First-principles data

r2SCAN0 run on hexagonal Laves phase YOs2 finished: magnetic moment = 0.1 μB/atom
r2SCAN+D4 run on CeRhIn5 (P4/mmm) finished: lattice constant a = 4.668 Å, lattice constant c = 7.503 Å [experiment: a = 4.638, c = 7.521 Å (tetragonal HoCoGa5-type, single crystal, 1.9 K, single-crystal neutron diffraction)]
optB86b-vdW run on tetragonal bismuth oxide bromide (P4/nmm) finished: calculated least direct gap = 2.31 eV [experiment: smallest direct gap = 3.0 eV (293 K, optical absorption)]
LAK run on Pd2ZrIn (Fm-3m) finished: lattice constant a = 6.707 Å [experiment: a = 6.553 Å (polycrystal, powder X-ray diffraction)]